{"formula": "barium thiosilicate (Ba2SiS4)", "sg": "Ama2, No. 40", "case": "in the unit cell of Sr2SiS4", "xc": "PBEsol", "electron effective mass [electron masses]": 0.85}
{"formula": "ordered In0.5Ga0.5P", "sg": "P3m1, No. 156", "case": "biaxial ε∥ = -1.5%, (0001) plane", "expt.": "In0.5Ga0.5P (alloy, F-43m): electron mass 0.092 m_e (film, optically detected cyclotron resonance)", "xc": "AM05", "electron effective mass [electron masses]": 0.09}
{"formula": "ordered Mg0.5Zn1.5PbTe3", "sg": "P3m1, No. 156", "xc": "HLE16", "electron effective mass [electron masses]": 0.81}
{"formula": "TiSnPt2S8", "sg": "C2/m, No. 12", "xc": "PBEsol", "electron effective mass [electron masses]": 0.36}
{"formula": "Li12As2BiP", "sg": "Imm2, No. 44", "case": "uniaxial strain ε = -3.6% along [010]", "xc": "AK13", "electron effective mass [electron masses]": 0.36}
{"formula": "LiZrRhSi", "sg": "F-43m", "xc": "LDA (VWN)", "electron effective mass [electron masses]": 0.45}
{"formula": "SrSn5Te6", "sg": "C2/m", "xc": "r²SCAN", "electron effective mass [electron masses]": 0.14}
{"formula": "Pb5CdSe3Te3", "sg": "P3m1, No. 156", "xc": "r²SCAN", "electron effective mass [electron masses]": 0.18}
{"formula": "SnPb2TeO4Br2", "sg": "Amm2, No. 38", "case": "biaxially strained by +2.4% in the (100) plane, cell otherwise fixed", "xc": "HSE06", "electron effective mass [electron masses]": 0.34}
{"formula": "germanium tetrafluoride (GeF4)", "sg": "C2/c, No. 15", "xc": "HSE06+D3", "electron effective mass [electron masses]": 0.73}
{"formula": "Al2SeSCl2", "sg": "Pm", "case": "+2.4% uniaxial strain along [010], other dimensions held", "xc": "r2SCAN+D4", "electron effective mass [electron masses]": 0.40}
{"formula": "NaGaO2", "sg": "R-3m", "xc": "TASK", "electron effective mass [electron masses]": 0.38}